crystal  symmetry  system  method  remark  result  lab value
trigonal SrMgO<sub>2</sub>  P3<sub>1</sub>21  on the lattice of BaMgO2  r2SCAN  -  lowest optical-branch frequency at the BZ center (negative for an imaginary mode) 59.27 cm^-1; one-third of the trace of the high-frequency dielectric tensor 3.116; n<sub>avg</sub> (long-wavelength limit, mean over directions) 1.765; double refraction (n<sub>e</sub> − n<sub>o</sub>) 0.014  -
trigonal Ca<sub>2</sub>H<sub>3</sub>Br  P-3m1  -  PBEsol  -  lowest optical-branch frequency at the BZ center (negative for an imaginary mode) 106.8 cm^-1; one-third of the trace of the high-frequency dielectric tensor 5.182; n<sub>avg</sub> (long-wavelength limit, mean over directions) 2.276  -
monoclinic Pb<sub>2</sub>CdSnSe<sub>4</sub>  P2/m  -  MACE-MPA-0 (machine-learned potential)  -  lowest optical-branch frequency at the BZ center (negative for an imaginary mode) 30.79 cm^-1  -
trigonal HfSn<sub>2</sub>SSe<sub>5</sub>  P3m1  -  r2SCAN+rVV10  -  reciprocal of the direction-averaged inverse hole effective mass 0.298 m_e  -
triclinic SrLaZnNbO<sub>6</sub>  P1  on the lattice of BaLaZnNbO6  HSE06  -  lowest optical-branch frequency at the BZ center (negative for an imaginary mode) 40.30 cm^-1  -
orthorhombic NiCu<sub>3</sub>  Cmmm  -  r2SCAN  -  DOS near E<sub>F</sub> (about ±0.2 eV) 0.516 states/eV per atom; mean Fermi velocity ⟨v<sub>F</sub>⟩ 4.810 10⁵ m/s; direction-averaged Drude plasma frequency 6.104 eV; ρ<sub>0λ</sub> averaged over transport directions 8.006 10⁻¹⁶ Ω m²  -
tetragonal Mg<sub>2</sub>Lu<sub>2</sub>Zr  I4/mmm  -  r2SCAN  -  atomic volume 25 Å³ per atom  -
orthorhombic TaIr  Cmmm  on the lattice of VIr  PBEsol  without LO-TO splitting  highest Γ-point phonon frequency 279 cm^-1  -
rhombohedral Pb<sub>5</sub>Ge<sub>3</sub>Si<sub>2</sub>  R3m  -  AM05  doubtful: it includes the strain energy of another functional's geometry  ΔE<sub>f</sub> 0.3 eV atom⁻¹  -
orthorhombic Mg<sub>2</sub>PN<sub>3</sub>  Cmc2<sub>1</sub>  -  TM  -  atomic volume 11 Å³ per atom  volume = 10.87 Å³/atom (diffraction)
tetragonal MgCu<sub>2</sub>SiTe<sub>4</sub>  I-42m  -  PBEsol  -  calculated min. direct gap 0.710 eV  -
Hg2PdCu3  P-3m1  -  PET-OMat-S (machine-learned potential)  -  bulk modulus K 112 GPa  -